* monoclinic HfSnSe₂Te₂ (Pm, No. 6), biaxially strained by -2% in the (001) plane: rev-vdW-DF2 calculated band gap 0.0 eV
* rhombohedral Ba₂TlNbO₆ (R3̄, No. 148), -0.8% uniaxial strain parallel to [0001]: r2SCAN (remark: doubtful) hole conductivity effective mass (directional harmonic mean) 0.744 m_e
* PdTe (Fm-3m): LDA (remark: doubtful: it includes the strain energy of another functional's geometry) ΔHf -0.2 eV/atom; vs measured: PdTe (P63/mmc): formation enthalpy -0.195 eV/atom (298 K)
* delafossite copper gallium oxide, +2.25% [11̄00]/[0001] shear strain: PBEsol+D3 average electron effective mass 0.44 m_e
* tetragonal MnPt₃ (P4/mmm, No. 123): LDA (remark: not the ground state) net spin moment 0.9 μB per atom; vs measured: MnPt3 (Cu3Au type, Pm-3m): saturation moment per atom 1.01 μB (0 K, ordered state)
* trigonal Ca₆SO₂Br₆ (P3̄1m, No. 162): SevenNet-l3i5+D3(BJ) (machine-learned potential) C44 5.00 GPa, polycrystalline Poisson's ratio ν (Hill average) 0.289
* cubic neon (Fm3̄m, No. 225), at 4 gigapascals: GW (G0W0 from HSE06) calculated smallest direct gap 20.79 eV; vs measured: Ne (fcc, Fm-3m) at ambient pressure: band gap 21.7 eV
* triclinic NiCO₅ (P1, No. 1), udud magnetic order: LDA+U maximum local spin moment 1.456 μ_B, relative energy E_rel (ferromagnetic start = 0) 1.484 meV per Ni atom
* C20H14N2O2 (P-1): HSE06+D3(BJ) calculated band gap 2.6 eV
* monoclinic C₈H₁₈N₂O₄ (C2/m, No. 12), at 4.5 gigapascals: rVV10 calculated smallest direct gap 4.524 eV
* monoclinic C₁₄H₂₄Pb₂ (C2/m, No. 12): r2SCAN+rVV10 mean atomic volume 11 Å^3/atom
* hexagonal RbYbSe₂ (P6₃/mmc, No. 194), constrained to the KYbSe₂ lattice: r2SCAN (remark: 4f levels left out) shear modulus (VRH average) 29.68 GPa, VRH-averaged elastic modulus E 75.04 GPa, C11 88.03 GPa, C12 34.38 GPa, C13 35.41 GPa
* orthorhombic Hf₂OF₅ (Immm, No. 71): HSE06 (remark: doubtful: it includes the strain energy of another functional's geometry) ΔHf -3.6 eV/atom
* tetragonal Ba₂Ag₄Sn₃P (P4̄m2, No. 115): GAM ΔHf 0.0 eV/atom
* MgCd5Te6 (P3m1): HSE06 calculated smallest direct gap 1.714 eV
* cubic VCo₂Pb (Fm3̄m, No. 225): PET-OMat-S (machine-learned potential) lowest Γ-point phonon frequency excluding acoustic modes (imaginary reported as negative) 153.8 1/cm
* tetragonal Pb₂SeS (P4̄m2, No. 115): HSEsol calculated smallest direct gap 1.300 eV; vs measured: PbS0.5Se0.5 (alloy, Fm-3m): band gap 0.33 eV (300 K)
* monoclinic SnPTe₃ (Pm, No. 6), ordered, space group Pm, 50% unlike pairs: PET-OMAD-S (machine-learned potential) mean atomic volume 29 Å^3/atom
* cubic KFeO₃ (Pm3̄m, No. 221), constrained to the KOsO₃ lattice: r2SCAN (remark: doubtful) C12 42.48 GPa, polycrystalline Poisson's ratio ν (Hill average) 0.168
* tetragonal Pb₃Ge₂Sn (I4̄m2, No. 119): LDA DOS within ~0.2 eV of EF 0.258 states/eV per atom
* tetragonal Al₄GaN₅ (I4̄m2, No. 119): r2SCAN bulk elastic modulus 209 GPa
* monoclinic Cs₄ZnCdSb₂H₂ (Pm, No. 6), -0.5% uniaxial strain parallel to [001]: HSE06 lattice constant a 7.908 Å, unit-cell edge length b 4.684 Å, lattice constant c 10.89 Å, ρ_calc 4.173 g/cc, mean nearest-neighbor separation 2.597 Å, shortest center-to-vertex distance in the Cd coordination polyhedron 1.871 Å
* C9H5N (P-1): HSE06+D3(BJ) calculated smallest direct gap 3.945 eV
* tetragonal BaLa₅S₈ (I4̄, No. 82): PBEsol mean atomic volume 24 Å^3/atom
* Y5CoPd4 (P4/mmm): PBEsol DOS within ~0.2 eV of EF 0.594 states/eV per atom, spin polarization near EF 5.07 %, maximum local spin moment 0.874 μ_B
* orthorhombic LuAuOS (Cmme, No. 67): SevenNet-0 (machine-learned potential) (remark: without LO-TO splitting) highest optical phonon frequency at Γ 498 1/cm
* monoclinic TlInSn₂Bi₂ (Cm, No. 8): PBEsol lattice constant a 11.77 Å, unit-cell edge length b 13.55 Å, lattice constant c 10.34 Å, ρ_calc 9.520 g/cc, mean nearest-neighbor separation 3.326 Å, β angle of the conventional unit cell 124.5 degrees
* orthorhombic Mg₂ZnHgTe₄ (Amm2, No. 38): HSE06 calculated band gap 1.5 eV
* rhombohedral Ge₃Bi₂Te₆ (R3̄m, No. 166): r2SCAN (remark: doubtful: it includes the strain energy of another functional's geometry) ΔHf -0.1 eV/atom; vs measured: formation enthalpy -0.22 eV/atom
* orthorhombic AlB₄P₅ (Imm2, No. 44): MACE-MPA-0 (machine-learned potential) bulk elastic modulus 107 GPa
* rhombohedral Al₃SbO₇ (R3m, No. 160): r2SCAN hole conductivity effective mass (directional harmonic mean) 2.449 m_e, shear modulus (VRH average) 74.03 GPa, VRH-averaged elastic modulus E 189.4 GPa, C11 264.1 GPa, C12 125.4 GPa
* hexagonal cobalt monoboride (P6̄m2, No. 187): PBEsol mean atomic volume 8 Å^3/atom; vs measured: CoB (Pnma): volume 7.86 Å³/atom (diffraction)